DFT results

DFT (r2SCAN) predicts that SrNiSn3 [I4mm] has an enthalpy of formation of -0.45 eV/atom.
DFT (LDA) gives 87R-silicon carbide (remark: doubtful: it includes the strain energy of another functional's geometry) an enthalpy of formation of -0.27 eV/atom. Experimentally, SiC (phase not stated) has a formation enthalpy of -65.3 kJ/mol (298 K, marked uncertain).
MACE-MPA-0 (machine-learned potential) predicts that ZnLaPTe [R-3m, #166] (remark: doubtful: it includes the strain energy of another functional's geometry) has an enthalpy of formation of -0.91 eV/atom.
DFT-PBEsol gives CuNi3 [Pmmn, #59] an enthalpy of formation of 0.05 eV/atom.
hybrid DFT (HSE06) predicts that Ru2As3P [Pm] has an enthalpy of formation of -0.66 eV/atom.
hybrid DFT (HSE06) gives ZnWO4 [I41/a] an enthalpy of formation of -1.83 eV/atom. Measurements on ZnWO4 (monoclinic, P2/c) find a formation enthalpy of -1273.8 kJ/mol (298 K).
PET-OMat-S (machine-learned potential) predicts that Pb3Nb4 [I4/mmm, #139] has an enthalpy of formation of 0.21 eV/atom.
DFT (r2SCAN) predicts that CuMg2 [P-3m1, #164] has an enthalpy of formation of 0.13 eV/atom. Measurements on CuMg2 (Fddd) find a formation enthalpy of -26.4 kJ/mol (powder, solution calorimetry in liquid tin).
SevenNet-l3i5+D3(BJ) (machine-learned potential) predicts that HfAl2BaO6 [R-3, #148] has an enthalpy of formation of -3.14 eV/atom.
DFT (r2SCAN) predicts that PtRu2Lu3 [P4/mmm, #123] has an enthalpy of formation of -0.81 eV/atom.
RPA@PBEsol predicts that PdCoMnV [Pmmm, #47] (remark: doubtful: it includes the strain energy of another functional's geometry) has an enthalpy of formation of -0.13 eV/atom.
DFT-PBEsol gives Pt3Ag2IrMo2 [Pmm2, #25] an enthalpy of formation of 0.02 eV/atom.
hybrid DFT (HSE06) gives wurtzstannite CZTS an enthalpy of formation of -0.57 eV/atom. As measured, Cu2ZnSnS4 (I-4) has a formation enthalpy of -468 kJ/mol (at 298 K, by reaction calorimetry from simple sulphides).
hybrid DFT (HSE06) gives Fe4Hf5Ge [P4/mmm, #123] (remark: doubtful: it includes the strain energy of another functional's geometry) an enthalpy of formation of 0.09 eV/atom.
PET-OMat-S (machine-learned potential) gives Al4Co2AgRu [I4/mmm, #139] an enthalpy of formation of -0.46 eV/atom.
SOGGA gives Mo3As [Pm-3n] an enthalpy of formation of -0.10 eV/atom.